Calculated properties

Crystal, Symmetry, experiment, Method, Remark, Average volume per atom [Å³ per atom]
B2 MnNi, Pm-3m, volume = 13.23 Å³/atom (diffraction), r2SCAN+rVV10, doubtful: the cell's symmetry or starting geometry may have kept it from a lower structure, 12